First-principles data

DFT (r2SCAN) predicts that Sr6SnO8 (space group Fm-3m) has a bulk modulus of 93 GPa.

HSE03 predicts that Ti2WCo3AlGe2 (space group Pm) has a magnetic moment of 0.33 μB per atom.

optB86b-vdW gives ScTiNi2 (space group P4/mmm) (remark: doubtful: it includes the strain energy of another functional's geometry) a formation energy of -0.46 eV per atom.

EAM (force field) predicts that MgZrNi2 (space group P42/mmc) has a shear modulus (Hill average) of 36.97 GPa, a Young's modulus (Hill average) of 98.70 GPa, a highest zone-centre vibration of the computed cell of 362.7 cm⁻¹, an energy relative to the Fm-3m order of -60.17 meV/atom, a Poisson's ratio (Hill average) of 0.335 and a longitudinal speed of sound in a polycrystal of 5.016 km/s.

HSE06+D3(BJ) predicts that a 2D slab of ZnIn2Se4 (remark: doubtful) has a work function of 6.69 eV.

DFT (r2SCAN) predicts that BaSrCu2O8 (space group #1) has a formation energy of -1.30 eV per atom.

rVV10 gives Fe3SnTe2 (space group #194) a formation energy of 0.08 eV per atom.

DFT (r2SCAN) gives Os4IrCoSi2 (space group P-4m2) (remark: without LO-TO splitting) a highest zone-center phonon of 274 cm⁻¹.

PET-OMat-S (machine-learned potential) predicts that NiRuCu6 (space group #123) has a shear modulus (Hill average) of 49.99 GPa, a Young's modulus (Hill average) of 136.4 GPa, an elastic constant C11 of 261.8 GPa, an elastic constant C12 of 87.88 GPa, an elastic constant C13 of 156.7 GPa and an elastic constant C33 of 180.2 GPa.

r2SCAN+D3(BJ) predicts that HfPtS4 (space group #1) has a lattice constant a of 6.841 Å, a lattice constant b of 6.923 Å, a lattice constant c of 11.06 Å, a density of 6.708 g/cm³, a mean distance to the nearest neighbour of 2.424 Å and a shortest distance from Hf to its first shell of neighbours of 2.465 Å.

DFT (r2SCAN) predicts that V3C (space group Pmmn) (remark: doubtful) has an energy relative to the Cmcm structure of 28.03 meV/atom.

LAK gives SrYFe2O5 (space group #123) a density of states within about 0.2 eV of the Fermi level of 0.147 states/eV per atom, a spin polarisation near the Fermi level of -58.31 % and a largest spin moment on one atom of 3.959 μB.

HSE12s predicts that Sr2Pd4ZnSi3 (space group P-4m2) (remark: without LO-TO splitting) has a highest zone-center phonon of 290 cm⁻¹.

DFT (PBEsol) predicts that Ag2CuIn (space group #156) (at 12 gigapascals) has a calculated band gap of 0.00 eV.

DFT (PBEsol) predicts that Pt2Si (space group I4/mmm) (+1% uniaxial strain along [110]) has a volume of 15.4 Å³ per atom. When unstrained Pt2Si (I4/mmm) is measured, the volume is 15.49 Å³/atom (diffraction).

rVV10 gives Ni4Cu3In3 (space group P2/m) (remark: doubtful: it includes the strain energy of another functional's geometry) a formation energy of 0.08 eV per atom.

DFT (r2SCAN) gives Cu2AuTe6 (space group P-31m) a calculated band gap of 0.00 eV.

SOGGA gives cubic Laves phase PuRu2 a density of states within about 0.2 eV of the Fermi level of 2.475 states/eV per atom, a spin polarisation near the Fermi level of 56.24 % and a largest spin moment on one atom of 4.711 μB.

PET-MAD-S 1.6 (machine-learned potential) gives MgZnSe2 (space group #39) a volume of 24.5 Å³ per atom.

rVV10 predicts that FeIn4 (space group #229) (parallel spins) has a volume of 24.4 Å³ per atom.

DFT (r2SCAN) predicts that ScZr5Co6 (space group Immm) (no spin) has a density of states within about 0.4 eV of the Fermi level of 1.024 states/eV per atom.

hybrid DFT (HSE06) predicts that K3BiAs6Se12 (space group #147) has an electron effective mass of 0.35 electron masses.

hybrid DFT (HSE06) gives Cs2InBiI6 (space group #225) ((111)-plane biaxial strain: +1.5%) a volume of 51.2 Å³ per atom.

DFT (PBEsol) gives Pb4CdSnS6 (space group P2/m) a bulk modulus of 62 GPa.